Computed values

At the PET-OMat-S+D3(BJ) (machine-learned potential) level, Sc3Y2N5 (I4/mmm) shows a shear modulus (Hill average) of 140.1 GPa, a Young's modulus (Hill average) of 333.7 GPa, an elastic constant C11 of 365.3 GPa, an elastic constant C12 of 87.25 GPa, an elastic constant C13 of 84.78 GPa and an elastic constant C33 of 374.2 GPa. According to PET-OMAD-S (machine-learned potential), ZnSiSb2 (P3m1) has a shear modulus (Hill average) of 19.41 GPa, a Young's modulus (Hill average) of 51.81 GPa, an elastic constant C11 of 78.11 GPa, an elastic constant C12 of 53.07 GPa, an elastic constant C13 of 26.63 GPa and an elastic constant C33 of 101.1 GPa. According to MACE-MPA-0 (machine-learned potential), Hf2SnSiO8 (Cmm2) has a bulk modulus of 205 GPa. At the HSE06 level, ZrVSe4 (Pc) (-1.2% biaxial strain parallel to (001)) shows a largest spin moment on one atom of 1.604 μB. According to PBEsol, rhombohedral germanium telluride (under biaxial strain of -2.4% in the (0001) plane, other dimensions fixed) has a lowest optical phonon at the zone centre (negative if imaginary) of 89.51 cm⁻¹. According to PBEsol, LaRh2Ge2 (I4/mmm) has a resistivity times mean free path, ρλ (along c) of 10.11 10⁻¹⁶ Ω m². At the PBE level, a freestanding sheet of Ga2TeSe (uniaxially strained by +2% along a shortest lattice vector, transverse dimensions unchanged) shows an energy relative to the unstrained cell of 2.309 meV/atom and a uniaxial stress, positive in tension of 1.154 N/m. According to EAM (force field), CuCoNi (I4mm) has a lowest optical phonon at the zone centre (negative if imaginary) of 165.9 cm⁻¹. Experimentally, unstrained WP2 (Cmc21) has a band gap of 0 eV (a metal, no gap). According to PBE, WP2 (C2/m) (-1.5% uniaxial strain along [010]) has a calculated band gap of 0.0 eV. At the PBEsol level, beta-nickel monoaluminide (-1% biaxial strain parallel to (110)) shows a density of states within about 0.2 eV of the Fermi level of 0.408 states/eV per atom, a mean Fermi velocity of 7.076 10⁵ m/s, an energy relative to the unstrained cell of 2.870 meV/atom and a mean in-plane stress, positive in tension of -3.893 GPa. When CsMgI3 (P63/mmc) is measured, the band gap is 4.8 eV (CsNiCl3 type, approximate value). According to r2SCANh, cesium magnesium iodide (P6_3/mmc) has a calculated smallest direct gap of 4.420 eV. According to PBEsol, LaYNb2O8 (C2) (-1.5% [010] uniaxial strain, lateral dimensions fixed) has a calculated band gap of 3.7 eV. At the PBEsol level, a sheet of WSeTe (-0.5% uniaxial strain along a shortest lattice vector) shows a calculated smallest direct gap of 1.416 eV. According to r2SCAN, BST50 (Fm-3m) (remark: doubtful: it includes the strain energy of another functional's geometry) has an energy of formation of -3.4 eV per atom. At the GW (G₀W₀@PBE) level, GaAlN2 (P3m1) (-2% biaxial strain parallel to (0001)) shows a calculated band gap of 4.4 eV. At the PBEsol level, RbLiMgF4 (P4/mmm) (at a pressure of 2 GPa) shows a volume of 14 Å³ per atom. At the PBEsol level, MnFe2Ni (C2/m) (remark: doubtful) shows a calculated band gap of 0.0 eV. At the PBE+U level, Fe2Al2As2O9 (Pbam) shows a volume of 13 Å³ per atom. At the MACE-MPA-0 (machine-learned potential) level, Mn5Co3 (I4/mmm) shows an energy of formation of 0.0 eV per atom. According to revPBE+D3(BJ), orthorhombic zinc tin nitride (Pna2_1) has a mean electron mass of 0.05 electron masses. According to LDA+U, MnGeO2 (P4mm) has a calculated band gap of 0.0 eV. When CdS (F-43m) is measured, the volume is 24.81 Å³/atom (diffraction). According to r2SCAN+D4, zinc-blende cadmium sulfide (F-43m) has a volume of 25 Å³ per atom. According to PET-MAD-S 1.6 (machine-learned potential), SnPb3Si (R3m) has a bulk modulus of 39 GPa. At the WC level, ScAlN2 (P3m1) shows a calculated smallest direct gap of 2.831 eV.